DFT results

Calculations on PtTe2 (P-3m1) (-2.4% biaxial strain in the (0001) plane) with DFT-PBEsol (remark: doubtful: it relaxed to a cell whose proportions differ from the given one's by over 8%) yield a theoretical VBM–CBM gap of 0.0 eV. In experiments on PtTe2 (layered 1T, P-3m1), the band gap is 0.5 eV (monolayer, scanning tunneling spectroscopy).
With DFT-HSE06, we obtain for KLiCdS2 (P2/c) a theoretical VBM–CBM gap of 3.0 eV.
Calculations on PdIrGeSi (P4mm) with DFT (LDA) yield a theoretical VBM–CBM gap of 0.0 eV.
With DFT-HSE06, we obtain for rhombohedral SnSi8C (R3m) a theoretical VBM–CBM gap of 0.0 eV.
With v2-sregTM, we obtain for orthorhombic HgPb2Sn2Te5 (Imm2) a theoretical VBM–CBM gap of 0.0 eV.
With HSEsol, we obtain for hexagonal LiSr2AgP2 (P-6m2) a theoretical VBM–CBM gap of 1.3 eV.
With MS-B86bl, we obtain for rhombohedral In3Al2N4As (R3m) (-2% biaxial strain in the (10-10) plane) a theoretical VBM–CBM gap of 0.0 eV.
Calculations on tetragonal Ru2AuGa4 (I4/mmm) with HISS+SOC yield a theoretical VBM–CBM gap of 0.0 eV.
With DFT-HSE06, we obtain for tetragonal Si2CGe (I-42d) (-1.5% biaxial strain in the (001) plane) a theoretical VBM–CBM gap of 1.3 eV.
Calculations on orthorhombic CaCu2Si2N (Fmmm) with LAK yield a theoretical VBM–CBM gap of 0.0 eV.
With mBEEF, we obtain for RhSn2 (Fm-3m) a theoretical VBM–CBM gap of 0.0 eV. Experimentally, RhSn2 (C16, I4/mcm) has a band gap of 0 eV (a metal, no gap).
With DFT-HSE06, we obtain for Cu3Ag (I4/mmm) a theoretical VBM–CBM gap of 0.0 eV.